crystal & space group & system & experimental value & theory & remark & result \\
\hline
Ru₄GeSi₃ & No. 146 & - & - & PBE & - & formation energy from the elements -0.53 eV per atom \\
hafnium germanate (HfGeO₄) & No. 115 & - & HfGeO4 (I41/a): volume = 10.34 Å³/atom (diffraction) & r²SCAN & - & atomic volume 10.5 Å³/atom \\
HfV3O8 & Pmmm & - & - & PET-OMat-S (machine-learned potential) & - & atomic volume 11.0 Å³/atom \\
Fe₃IrPtNi & No. 99 & - & - & PBEsol & not the ground state & net magnetization 1.73 Bohr magnetons per atom \\
PbZnSSe & No. 123 & - & - & PBEsol & - & Θ_D (elastic) 240.4 K \\
lanthanum bismuthide (LaBi) & No. 225 & - & - & PBE & - & electronic DOS in a window of about ±0.2 eV centered on the Fermi energy 0.141 states/eV per atom; mean magnitude of the group velocity on the Fermi surface 6.216 10⁵ m/s; G_VRH 27.33 GPa; VRH Young's modulus 69.06 GPa; elastic stiffness c11 119.0 GPa; elastic stiffness c12 13.52 GPa \\
RbKLa2S4 & C2/m & - & - & PBE & doubtful & CBM effective mass 0.71 m0 \\
digallium pentatelluride (Ga₂Te₅) & No. 87 & - & - & PBEsol & - & atomic volume 30.1 Å³/atom \\
ZrWO₄ & No. 123 & - & - & PBEsol & - & formation energy from the elements -2.50 eV per atom \\
PbSi5Ge4C2 & Cm & +1.5% biaxial strain in the (001) plane & - & PET-OMat-S (machine-learned potential) & - & atomic volume 19.5 Å³/atom \\
Sc₂GaAl₃N₆ & No. 156 & - & - & LDA & - & atomic volume 9.3 Å³/atom \\
Cs₂MoNaF₆ & No. 225 & - & - & HSE06 & - & largest on-site spin moment 1.769 μB \\